Simulation summary

DFT-LDA gives BiIn2 [Fm-3m] (same cell size and shape as AuIn2) (remark: doubtful) a density of states within about 0.2 eV of the Fermi energy of 0.540 states/eV per atom.

DFT (PBE) gives Li [Im-3m] (-2.25% biaxial strain in the (111) plane) a density of states within about 0.2 eV of the Fermi energy of 0.479 states/eV per atom, a mean magnitude of the group velocity on the Fermi surface of 8.307 10⁵ m/s, a direction-averaged Drude plasma frequency of 6.794 eV, a free-carrier plasma energy in the ab plane of 6.837 eV, a ħω_p,c of 6.707 eV and a (ρλ)_avg over directions of 9.199 10⁻¹⁶ Ω m². As measured, unstrained Li (Im-3m) has a plasma energy of 6.4 eV (Drude fit to optical data) and a plasma energy of 6.4 eV (by fitting optical data).

DFT (PBEsol) gives NbRhCo2 [P4/mmm] a density of states within about 0.2 eV of the Fermi energy of 0.859 states/eV per atom and a mean magnitude of the group velocity on the Fermi surface of 3.153 10⁵ m/s.

DFT (PBEsol) predicts that Cu (copper) ((001) in-plane biaxial strain of -1.5%) has a density of states within about 0.2 eV of the Fermi energy of 0.296 states/eV per atom, a mean magnitude of the group velocity on the Fermi surface of 10.90 10⁵ m/s, a direction-averaged Drude plasma frequency of 9.152 eV, a free-carrier plasma energy in the ab plane of 9.141 eV, a ħω_p,c of 9.173 eV and a (ρλ)_avg over directions of 6.442 10⁻¹⁶ Ω m². When unstrained Cu (Fm-3m) is measured, the plasma energy is 9 eV (approximate, Drude plasma energy), the plasma energy is 8.7 eV (Drude fit with constant interband permittivity) and the plasma energy is 8.8 eV (by fitting optical data).

DFT (PBEsol) gives Nb2CGa MAX phase [P63/mmc] a density of states within about 0.2 eV of the Fermi energy of 0.424 states/eV per atom.

DFT (PBE) predicts that A15 Mo3Ge [Pm-3n] has a density of states within about 0.2 eV of the Fermi energy of 0.520 states/eV per atom.

AM05 gives rock-salt CdTe [Fm-3m] a density of states within about 0.2 eV of the Fermi energy of 0.475 states/eV per atom, a mean magnitude of the group velocity on the Fermi surface of 5.715 10⁵ m/s and an energy difference ΔE with respect to the zincblende phase of 162.7 meV per atom.

DFT (PBEsol) gives Ti2RuAl5 [P4/mmm] a density of states within about 0.2 eV of the Fermi energy of 0.848 states/eV per atom, a Voigt–Reuss–Hill shear modulus of 64.66 GPa, a Young's modulus E in the Hill approximation of 166.1 GPa, an elastic stiffness constant C11 of 180.7 GPa, an elastic stiffness constant C12 of 111.3 GPa and an elastic stiffness constant C13 of 98.29 GPa.

PW91 gives In (indium) [I4/mmm] (2 GPa) a density of states within about 0.2 eV of the Fermi energy of 0.383 states/eV per atom and a mean magnitude of the group velocity on the Fermi surface of 16.58 10⁵ m/s.

DFT (PBEsol) gives L12 Au3Ag (remark: doubtful) a density of states within about 0.2 eV of the Fermi energy of 0.332 states/eV per atom.

PW91 gives HfNbN2 [P-6m2] a density of states within about 0.2 eV of the Fermi energy of 0.339 states/eV per atom and a mean magnitude of the group velocity on the Fermi surface of 4.646 10⁵ m/s.

DFT (PBEsol) gives D022 titanium trialuminide (+2% [110] uniaxial strain) a density of states within about 0.2 eV of the Fermi energy of 0.465 states/eV per atom, a mean magnitude of the group velocity on the Fermi surface of 4.386 10⁵ m/s, a direction-averaged Drude plasma frequency of 4.168 eV, a (ρλ)_avg over directions of 14.28 10⁻¹⁶ Ω m², an energy relative to the unstrained structure of 4.893 meV per atom and a uniaxial stress σ (positive in tension) of 4.978 GPa.

DFT (r2SCAN) predicts that L12 AuPd3 has a density of states within about 0.2 eV of the Fermi energy of 1.110 states/eV per atom and a mean magnitude of the group velocity on the Fermi surface of 3.207 10⁵ m/s.

DFT (r2SCAN) gives Mo3Ag [Pm-3n] a density of states within about 0.2 eV of the Fermi energy of 0.751 states/eV per atom, a Voigt–Reuss–Hill shear modulus of 57.11 GPa, a Young's modulus E in the Hill approximation of 158.6 GPa, an elastic stiffness constant C11 of 419.2 GPa, an elastic stiffness constant C12 of 146.8 GPa and an elastic stiffness constant C44 of 29.01 GPa.

DFT (PBE) gives CuRu3 [P4/mmm] a density of states within about 0.2 eV of the Fermi energy of 1.298 states/eV per atom, a mean magnitude of the group velocity on the Fermi surface of 3.784 10⁵ m/s, a Voigt–Reuss–Hill shear modulus of 121.6 GPa, a Young's modulus E in the Hill approximation of 313.3 GPa, an elastic stiffness constant C11 of 431.5 GPa and an elastic stiffness constant C12 of 138.1 GPa.

DFT (PBEsol) predicts that W [Im-3m] (-1% biaxial strain in the (001) plane) has a density of states within about 0.2 eV of the Fermi energy of 0.454 states/eV per atom, a mean magnitude of the group velocity on the Fermi surface of 8.372 10⁵ m/s, a direction-averaged Drude plasma frequency of 7.932 eV, a free-carrier plasma energy in the ab plane of 7.973 eV, a ħω_p,c of 7.848 eV and a (ρλ)_avg over directions of 7.713 10⁻¹⁶ Ω m². Experiment gives W (Im-3m) a product of resistivity and mean free path of 10.1 10⁻¹⁶ Ω m² (film, by Fuchs' model, Fuchs-Sondheimer fit of resistivity against thickness). Experiment gives unstrained W (Im-3m) a plasma energy of 6.41 eV (Drude fit by eye to infrared optical constants), a plasma energy of 6.4 eV and a plasma energy of 7 eV (infrared surface-wave interferometry).

DFT (r2SCAN) predicts that MoAl2 [P6/mmm] has a density of states within about 0.2 eV of the Fermi energy of 0.514 states/eV per atom, a mean magnitude of the group velocity on the Fermi surface of 4.026 10⁵ m/s, a direction-averaged Drude plasma frequency of 5.023 eV, a free-carrier plasma energy in the ab plane of 5.012 eV, a ħω_p,c of 5.044 eV and a (ρλ)_avg over directions of 10.30 10⁻¹⁶ Ω m².

WC predicts that Rb [Im-3m] has a density of states within about 0.2 eV of the Fermi energy of 0.767 states/eV per atom, a mean magnitude of the group velocity on the Fermi surface of 7.969 10⁵ m/s, a Voigt–Reuss–Hill shear modulus of 2.96 GPa, a Young's modulus E in the Hill approximation of 7.78 GPa, an elastic stiffness constant C11 of 9.30 GPa and an elastic stiffness constant C12 of 5.77 GPa. In experiments on Rb (Im-3m), the shear modulus is 0.91 GPa (bcc, 298 K), the Young's modulus is 2.4 GPa, the C11 is 2.96 GPa (single crystal, 298 K) and the C12 is 2.44 GPa (single crystal, 298 K).

DFT (PBE) predicts that W2Nb [P-3m1] has a density of states within about 0.2 eV of the Fermi energy of 0.442 states/eV per atom and a mean magnitude of the group velocity on the Fermi surface of 8.041 10⁵ m/s.

DFT (r2SCAN) gives TiTaSi2 [R-3m] a density of states within about 0.2 eV of the Fermi energy of 0.559 states/eV per atom, a mean magnitude of the group velocity on the Fermi surface of 4.391 10⁵ m/s, a Voigt–Reuss–Hill shear modulus of 53.41 GPa, a Young's modulus E in the Hill approximation of 142.1 GPa, an elastic stiffness constant C11 of 210.5 GPa and an elastic stiffness constant C12 of 85.95 GPa.

DFT-LDA predicts that Co2ZrSi2 [I4/mmm] (at 15 GPa) has a density of states within about 0.2 eV of the Fermi energy of 0.442 states/eV per atom.

RPBE gives AuCuSn2 [P-3m1] a density of states within about 0.2 eV of the Fermi energy of 0.319 states/eV per atom and a mean magnitude of the group velocity on the Fermi surface of 11.37 10⁵ m/s.

DFT (PBEsol) gives Au (gold) (6 GPa) a density of states within about 0.2 eV of the Fermi energy of 0.278 states/eV per atom, a mean magnitude of the group velocity on the Fermi surface of 13.49 10⁵ m/s, a Voigt–Reuss–Hill shear modulus of 29.64 GPa, a Young's modulus E in the Hill approximation of 84.90 GPa, an elastic stiffness constant C11 of 229.8 GPa and an elastic stiffness constant C12 of 198.3 GPa. Experimentally, Au (Fm-3m) at ambient pressure has a C11 of 190 GPa and a C12 of 162.98 GPa (single crystal, 296.5 K). Experimentally, Au (fcc, Fm-3m) at ambient pressure has a shear modulus of 28 GPa (polycrystal) and a Young's modulus of 79 GPa.

DFT (PBEsol) predicts that BaSn5 [P6/mmm] has a density of states within about 0.2 eV of the Fermi energy of 0.483 states/eV per atom, a direction-averaged Drude plasma frequency of 5.353 eV, a free-carrier plasma energy in the ab plane of 5.130 eV, a ħω_p,c of 5.773 eV, a (ρλ)_avg over directions of 15.09 10⁻¹⁶ Ω m² and a basal-plane ρλ of 15.72 10⁻¹⁶ Ω m².

DFT (r2SCAN) predicts that Nb2C [P-3m1] has a density of states within about 0.2 eV of the Fermi energy of 0.332 states/eV per atom, a direction-averaged Drude plasma frequency of 3.105 eV, a free-carrier plasma energy in the ab plane of 3.006 eV, a ħω_p,c of 3.295 eV, a (ρλ)_avg over directions of 25.58 10⁻¹⁶ Ω m² and a basal-plane ρλ of 27.12 10⁻¹⁶ Ω m².

DFT (PBEsol) gives TaWTi2 [F-43m] (on the lattice of TaWMo2) a density of states within about 0.2 eV of the Fermi energy of 1.721 states/eV per atom, a mean magnitude of the group velocity on the Fermi surface of 3.745 10⁵ m/s, a largest single-site spin moment (m_max) of 0.000 Bohr magnetons, a direction-averaged Drude plasma frequency of 7.017 eV, a (ρλ)_avg over directions of 4.319 10⁻¹⁶ Ω m² and a spin polarisation near the Fermi level of 0.09 %.

DFT (PBE) predicts that L12 TiPt3 [Pm-3m] (remark: doubtful) has a density of states within about 0.2 eV of the Fermi energy of 0.386 states/eV per atom.

DFT (PBEsol) predicts that LiPtGa2 [Fm-3m] has a density of states within about 0.2 eV of the Fermi energy of 0.226 states/eV per atom, a mean magnitude of the group velocity on the Fermi surface of 10.74 10⁵ m/s, a Voigt–Reuss–Hill shear modulus of 37.11 GPa, a Young's modulus E in the Hill approximation of 100.8 GPa, an elastic stiffness constant C11 of 136.4 GPa and an elastic stiffness constant C12 of 110.1 GPa.

DFT (r2SCAN) gives CsIn [Fd-3m] (remark: doubtful) a density of states within about 0.2 eV of the Fermi energy of 0.141 states/eV per atom.

DFT (PBEsol) predicts that rock-salt zirconium mononitride [Fm-3m] (ε = +1.5% along [110], all other strain components zero) has a density of states within about 0.2 eV of the Fermi energy of 0.332 states/eV per atom, a mean magnitude of the group velocity on the Fermi surface of 10.14 10⁵ m/s, a direction-averaged Drude plasma frequency of 8.786 eV, a (ρλ)_avg over directions of 6.657 10⁻¹⁶ Ω m², an energy relative to the unstrained structure of 3.578 meV per atom and a uniaxial stress σ (positive in tension) of 6.500 GPa. Measurements on ZrN (Fm-3m) find a plasma energy of 7.35 eV (film, 295 K, Drude-Lorentz fit to published optical spectra).

DFT (r2SCAN) gives γ-molybdenum monocarbide [P-6m2] (10 GPa) a density of states within about 0.2 eV of the Fermi energy of 0.190 states/eV per atom, a mean magnitude of the group velocity on the Fermi surface of 6.006 10⁵ m/s, a direction-averaged Drude plasma frequency of 4.285 eV, a free-carrier plasma energy in the ab plane of 4.462 eV, a ħω_p,c of 3.905 eV and a (ρλ)_avg over directions of 16.83 10⁻¹⁶ Ω m².

DFT (r2SCAN) gives cubic Laves phase lanthanum dialuminide a density of states within about 0.2 eV of the Fermi energy of 0.582 states/eV per atom.